Computed values

formula & space group & case & theory & remark & volume [Å³/atom] & lab value \\
\hline
PtBi2 & I4/mmm, no. 139 & ε_biax = +1% in the (001) plane & optB88-vdW & - & 27.0 & unstrained PtBi2 (Pa-3): volume = 25.09 Å³/atom (diffraction) \\
Rb2Sn2Cl3I3 & Pmmm, no. 47 & external pressure of 2 GPa & PET-OMat-S (machine-learned potential) & - & 38.6 & - \\
PtSi & P213 & - & WC & - & 14.9 & PtSi (Pnma): volume = 14.95 Å³/atom (diffraction) \\
HfMoN2 & P-6m2, no. 187 & - & r²SCAN & - & 12.6 & - \\
Ti3V2Si3 & P63/mcm & -2% biaxial strain in the (10-10) plane & PET-OMAD-S (machine-learned potential) & - & 13.7 & - \\
PdNiGeSi & Pm, no. 6 & -1% strain applied along the [100] axis & GGA-PBEsol & - & 13.8 & - \\
B2 CoAl & - & - & r²SCAN & - & 11.2 & - \\
Sn2SiGeTe8 & Pmmm, no. 47 & - & MACE-MPA-0 (machine-learned potential) & doubtful: it relaxed to a cell whose proportions differ from the given one's by over 8% & 33.1 & - \\
Sn3Ge & C2/m, no. 12 & +0.75% strain applied along the [100] axis & GGA-PBEsol & - & 24.9 & - \\
GaAlAs2 & P3m1 & +2.4% biaxial strain in the (0001) plane & LAK & - & 24.7 & - \\
BaSc2SnO6 & R32 & - & SevenNet-l3i5 (machine-learned potential) & - & 14.0 & - \\
B20 RhSi & P213 & - & GGA-PBEsol & - & 12.8 & RhSi (P21/c): volume = 13.04 Å³/atom (diffraction) \\
Th2N2S & I4/mmm, no. 139 & - & GGA-PBEsol & - & 19.0 & - \\
LuSc2N3 & Immm, no. 71 & +1.6% strain applied along the [001] axis & r²SCAN & - & 12.2 & - \\
InGa5AlSb7 & R3m, no. 160 & ε_biax = +1.6% in the (10-10) plane & GGA-PBE & - & 31.6 & - \\
BaSrZr2O6 & Amm2, no. 38 & - & SevenNet-l3i5 (machine-learned potential) & - & 15.1 & - \\